Simulation summary

HSE06@PBE predicts that rock-salt AlN (-1% (111) biaxial strain) has a theoretical smallest valence-to-conduction band gap at the same k-point of 7.350 eV. Measurements on AlN (F-43m) find a smallest direct gap of 5.93 eV (film, spectroscopic ellipsometry).